compound  symmetry  theory  remark  result  measured
SrAg$_{2}$SnS$_{3}$Se  P1, #1  HSE  -  calculated band gap 1.06 eV  -
Mn$_{3}$WO$_{6}$  R$\bar{3}$, #148  r²SCAN  not the ground state  lattice constant a 8.867 Å; lattice constant c 10.45 Å; density 6.229 g/cm³; mean distance to the nearest neighbour 1.973 Å; shortest distance from O to its first shell of neighbours 1.935 Å; longest distance from O to its first shell of neighbours 2.323 Å  a = 8.893, c = 10.478 Å (diffraction)